1. IrSe2 in Pnma, No. 62: revPBE+D3 lattice constant a 20.828 angstrom, lattice constant b 3.744 angstrom, cell length c 5.909 angstrom; vs expt.: a = 20.94, b = 3.74, c = 5.93 Å (diffraction, on the paper's own axes)
2. D-type Er2S3, r²SCAN-relaxed geometry: G₀W₀@PBE (remark: 4f levels left out) computed band gap Eg 2.7 eV; vs expt.: band gap 2.58 eV (monoclinic, single crystal)
3. MgBr2 in P-3m1, No. 164: B3LYP (remark: it relaxed far from the starting structure) formation energy from the elements -1.7 eV per atom; vs expt.: formation enthalpy -524.2 kJ/mol (powder, 298 K, solution calorimetry)
4. CaV2O6 in C2/m: PBE+U (remark: it relaxed far from the starting structure) static dielectric constant ε0 11; vs expt.: static permittivity 10.2 (powder, microwave dielectric measurement)
5. rocksalt NiO, geometry: r2SCAN+U: HSE06 hybrid DFT computed band gap Eg 4.5 eV; vs expt.: band gap 4.0 eV (rock-salt, approximate, gap for the d states)
6. YGa2 in P6/mmm, No. 191: r2SCAN meta-GGA volume 21 Å³/atom; vs expt.: volume 21.05 Å³/atom (diffraction)
7. wolframite NiWO4: PBEsol+U (remark: on the crystal relaxed again in that, with a U of 6.2 eV on Ni and 6.2 eV on W) high-frequency dielectric constant 5.44
8. Sr(N3)2 in Fddd: r2SCAN meta-GGA atomization energy per atom 4.59 eV per atom
9. NaCl-type UN: DFT (PBE) U spin moment 1.05 μ_B; vs expt.: ordered moment 0.75 μB (NaCl type, for U, extrapolated to 0 K, neutron diffraction)
10. YbCl2 in Pbca, No. 61: PET-OMat (a learned potential that was trained on PBE), at its own relaxed structure and not DFT's volume 23 Å³/atom; vs expt.: volume 25.61 Å³/atom (diffraction)
11. YAu2 in I4/mmm: HSE06 hybrid DFT formation energy from the elements -0.9 eV per atom; vs expt.: formation enthalpy -0.8768 eV/atom (high-temperature direct synthesis calorimetry)
12. rocksalt CaTe: revTPSS K0 38 GPa; vs expt.: bulk modulus 41.8 GPa (high-pressure X-ray diffraction)
13. CaC2 in I4/mmm, No. 139: rev-vdW-DF2 volume 16 Å³/atom; vs expt.: CaC2 (P-1): volume 16.32 Å³/atom (diffraction)
14. chalcopyrite LiGaTe2 in I-42d: r2SCAN+rVV10 lattice constant a 6.335 angstrom, cell length c 11.754 angstrom; vs expt.: a = 6.338, c = 11.701 Å (chalcopyrite, 300 K, powder XRD)
15. rocksalt LaS in Fm-3m, No. 225: HSEsol (remark: the same as without the splitting, since it is a metal in HSEsol) highest Γ-point phonon frequency including LO-TO splitting 274 cm^-1
16. CeSn3 in Pm-3m: PBE0 formation energy from the elements -0.6 eV per atom; vs expt.: formation enthalpy -234 kJ/mol (give or take 0.021, by direct calorimetry)
17. zero-dimensional perovskite Cs4PbBr6 in R-3c: BEEF-vdW volume 47 Å³/atom; vs expt.: volume 42.84 Å³/atom (diffraction)
18. Ni2TiAl in Fm-3m, No. 225: DFT (PBEsol) lattice constant a 5.830 angstrom; vs expt.: a = 5.86 Å (L2_1)
19. Be4Si2O7(OH)2 in Cmc21, No. 36: r2SCAN meta-GGA formation energy from the elements -2.7 eV per atom
20. diamond-cubic Ge: r2SCAN+D3 volume 23 Å³/atom; vs expt.: volume 22.64 Å³/atom (298 K, diffraction)
21. half-Heusler LaPdBi: revTPSS elastic tensor component C33 141 GPa, elastic tensor component C44 30.6 GPa, elastic tensor component C66 30.6 GPa
22. ScCo2 in Fd-3m: MACE-MPA-0 (a learned potential that was trained on PBE), at its own relaxed structure and not DFT's volume 14 Å³/atom; vs expt.: volume 13.63 Å³/atom (diffraction)
23. α-Sm in R-3m: OFR2 (remark: 4f moments left out) Sm spin moment 0.00 μ_B; vs expt.: ordered moment 0.1 μB (rhombohedral, for Sm)
24. In2Te3 in Imm2, No. 44, r2SCAN+rVV10 optimized structure: r2SCAN meta-GGA high-frequency dielectric constant 9.21